Computed values

Task: estimate the r2SCAN result for Pt5TlAs in P4/mmm.
Answer: theoretical density 17.77 g/cm3, decomposition energy (negative if stable) 15 meV atom⁻¹, cohesive energy 4.94 eV per atom and D(EF) 0.17 per eV per atom

Task: estimate the HSE06 result for cotunnite-type lead bromide in Pnma.
Answer: calculated direct band gap 4.14 eV
Measurements on PbBr2 (Pnma) find a band gap of 4.1 eV (8 K, two-photon excitation spectroscopy).

Q: What does G₀W₀@r2SCAN (with r2SCAN's spin-orbit coupling added) give for Y(CO3)(OH) in Fdd2?
A: The calculated direct bandgap Eg,dir (G0W0 with SOC) is 8.57 eV and the lowest direct bandgap relative to the fundamental bandgap (one-shot GW with spin-orbit interaction) is 0.09 eV.

Task: estimate the HSE06 result for BaI2 in Pmn21.
Answer: calculated direct band gap 4.60 eV